First-principles data

Q: What does r²SCAN give for a (001)-oriented surface of CsBH₄ in F4̄3m, no. 216 (3.6 Å film)?
A: The γ_surf is 0.11 J/m^2.

Q: What does LAK give for a neutral Ge vacancy in Mo5Ge3C in P63/mcm (36-atom cell, from the pure elements) (remark: doubtful: it includes the strain energy of another functional's geometry)?
A: The energy of formation is 1.91 eV.

Task: estimate the PBEsol result for neutral H at an interstitial site in rock-salt SrS in Fm3̄m, no. 225 (32-atom cell).
Answer: net spin magnetization integrated over the cell 1 μ_B and maximum local spin moment 0.413 μ_B

Task: estimate the HSE12 result for a two-dimensional crystal of zirconium selenide (ZrSe₂) in P6₃mc, no. 186 (2 layers).
Answer: computed lowest direct bandgap 2.137 eV and harmonic average of the effective mass of holes over crystal directions 0.200 m_e
Experimentally, bulk ZrSe2 (P-3m1) has a smallest direct gap of 1.61 eV.

Q: What does r2SCAN+rVV10 give for Mn9SiGe2 in P-3m1?
A: The density of electronic states g(E) within roughly 0.4 eV on either side of the Fermi level is 0.746 states/eV per atom, the degree of spin polarisation around E_F is -28.58 %, the maximum local spin moment is 3.157 μ_B and the enthalpy of mixing ΔH_mix from the Pm3̄m end members Mn₃Ge and Mn₃Si is 7.675 meV atom⁻¹.

Task: estimate the MACE-MPA-0 (machine-learned potential) result for Li₂WO₄-I.
Answer: atomic volume 14.6 A^3/atom
In the lab, it shows a volume of 13.61 Å³/atom (diffraction).

Task: estimate the LDA result for a (010)-oriented slab of silver oxide (Ag₃O₄) (about 9 Å thick).
Answer: work function 6.51 eV

Q: What does OFR2 give for magnesium rhodium germanide (Mg₂Rh₃Ge₂) in R3̄m, no. 166?
A: The density of electronic states g(E) within roughly 0.2 eV on either side of the Fermi level is 0.468 states/eV per atom.

Task: estimate the SCAN+rVV10 result for a two-dimensional crystal of ordered SnTe₀.₂₅S₁.₇₅ (remark: doubtful).
Answer: electron affinity 5.47 eV

Task: estimate the HSE06 result for the (110) surface of NiAl4 in I4/mmm (5.9 Å film) (remark: doubtful).
Answer: density of electronic states g(E) within roughly 0.2 eV on either side of the Fermi level 0.379 states/eV per atom

Q: What does PBEsol give for a (101)-oriented surface of Nb-Ir compound NbIr₂ in I4₁/amd, no. 141 (7.7 Å film)?
A: The computed band gap E_g is 0.00 eV.

Task: estimate the r2SCAN+D3(BJ) result for BeAg₂GeS₄ in I4̄, no. 82.
Answer: computed maximum gap around the Fermi energy 1.958 eV and computed HOMO-LUMO energy gap ΔE_HL 1.958 eV

Task: estimate the r²SCAN result for Pb at the Cu position in strontium copper arsenide (SrCuAs) in P6₃/mmc, no. 194 (1 in 8).
Answer: substitution energy 1.83 eV

Q: What does r²SCAN give for niobium vanadium oxide (NbVO₅) in P2₁/m, no. 11?
A: The atomic volume is 13.1 A^3/atom.

Q: What does HISS give for Au at the Rh position in Ti-Ir-Rh compound TiIr₆Rh in Fm3̄m, no. 225 (1 in 4)?
A: The density of electronic states g(E) within roughly 0.4 eV on either side of the Fermi level is 0.551 states/eV per atom.

Q: What does r²SCAN give for Sb at the Sn position in a sheet of ordered Sn₀.₅Ge₀.₅Se₂ (1 in 4)?
A: The computed maximum gap around the Fermi energy is 0.297 eV and the computed HOMO-LUMO energy gap ΔE_HL is 0.000 eV.